LDA gives alpha-ThSi2-type CaSi2 a volume of 19.4 Å^3/atom. Experimentally, CaSi2 (P-3m1) has a volume of 22.25 Å³/atom (diffraction).
rev-vdW-DF2 predicts that 2H-NbS2 (under 6 GPa) has a volume of 17.7 Å^3/atom.
r2SCAN predicts that Mo2Zr Laves phase ((001) biaxial strain, ε = +1.6%) has a volume of 18.5 Å^3/atom. When unstrained Mo2Zr (Fd-3m) is measured, the volume is 18.15 Å³/atom (diffraction).
vdW-DF-C09 gives WO3 (Pm-3m) a volume of 13.9 Å^3/atom. As measured, WO3 (P21/c) has a volume of 13.22 Å³/atom (diffraction).
PET-OMat-S (machine-learned potential) gives Li4Fe3NiO8 (R-3m) (-2.4% biaxial strain in the (0001) plane) a volume of 8.9 Å^3/atom.
PBE predicts that fluorite-type SnO2 has a volume of 11.2 Å^3/atom. Experiment gives SnO2 (P42/mnm) a volume of 11.91 Å³/atom (diffraction).
PBE+D3(BJ) gives ordered WS1.25Se0.75 (Cm) a volume of 18.3 Å^3/atom.
PBE gives Fe12TmB6 (R-3m) a volume of 10.2 Å^3/atom.
PBEsol predicts that BaFe2TiO6 (R3) has a volume of 11.6 Å^3/atom.
MACE-MPA-0 (machine-learned potential) predicts that La3FeAl2O9 (Cmmm) has a volume of 11.5 Å^3/atom.
PBEsol gives cubic SrSnO3 (Pm-3m) a volume of 13.4 Å^3/atom. Experimentally, SrSnO3 (Pnma) has a volume of 13.07 Å³/atom (diffraction).
PBE+D3 gives GaCaLiAs2 (P3m1) ((0001) biaxial strain, ε = -1.2%) a volume of 20.7 Å^3/atom.